At the PBE+U level, cubic Gd3Mg2Ni6 in Im-3m shows a volume of 17 Å³ per atom.
According to PBEsol, C15 ScAl2 in Fd-3m has a volume of 18 Å³ per atom.
At the PBE level, lithium niobite (LiNbO2) (-1.2% strain applied along the [0001] axis) shows a volume of 10 Å³ per atom. Experiment gives unstrained LiNbO2 (P63/mmc) a volume of 9.66 Å³/atom (diffraction).
According to PBE, tetragonal Cs2O8ScTa2 in P4/mmm has a volume of 18 Å³ per atom.
At the PBEsol level, Hg2Zn2SeSTe2 in P3m1 (-1.5% uniaxial strain along [0001]) shows a volume of 27 Å³ per atom.
According to PBEsol, hexagonal NW in P6_3/mmc (-1.5% biaxial strain parallel to (0001)) has a volume of 10 Å³ per atom. Experimentally, unstrained NW (P-6m2) has a volume of 10.23 Å³/atom (diffraction).
At the PET-OMat-S+D3(BJ) (machine-learned potential) level, MgZnSe2 in R3m (+1.5% uniaxial strain along [11-20]) shows a volume of 24 Å³ per atom.
According to PBEsol, 10H-SZn (-3% strain applied along the [11-20] axis) has a volume of 19 Å³ per atom. When unstrained SZn (10-layer polytype, P63mc) is measured, the volume is 19.76 Å³/atom (diffraction).
At the MACE-MPA-0 (machine-learned potential) level, orthorhombic Fe2NiPt in Cmmm (-1.5% biaxial strain parallel to (010)) shows a volume of 13 Å³ per atom.
At the r2SCAN level, tetragonal Ge2HfO8Zr in I-4 (-2% biaxial strain parallel to (001)) shows a volume of 10 Å³ per atom.
At the PBE level, KFe2S6 in Fd-3m (at 4 GPa) (remark: not the ground state) shows a volume of 19 Å³ per atom.
At the r2SCAN level, Hg6SSe5 in P3m1 shows a volume of 29 Å³ per atom.